According to optB86b-vdW, Au₂V [Cmcm, orthorhombic] has a volume of 16.3 Å³ per atom. In the lab, it shows a volume of 15.93 Å³/atom (diffraction). At the r2SCAN+U level, ZnCo2O4 [Fd-3m] shows a highest phonon at Γ with LO-TO splitting of 730 cm⁻¹.